DFT results

With DFT-PBE, we obtain for A15 Cr3Ga (Pm-3n) a lattice constant a of 4.592 Å. As measured, it has a = 4.64 Å (Cr3Si type).

With OFR2, we obtain for chalcopyrite CdSiAs2 (I-42d) a lattice constant a of 5.877 Å and a c lattice constant of 10.925 Å. Measurements on it find a = 5.884, c = 10.882 Å (chalcopyrite, 298 K).

With DFT-PBE, we obtain for graphite (C) (P63/mmc) (remark: it relaxed far from the starting structure) a lattice constant a of 2.467 Å and a c lattice constant of 8.751 Å. In the lab, it shows a = 2.46, c = 6.75 Å (graphite (A9)).

With r²SCANh, we obtain for lithium tungsten oxide-I a lattice constant a of 14.306 Å and a c lattice constant of 9.533 Å. In the lab, it shows a = 14.361, c = 9.602 Å (diffraction).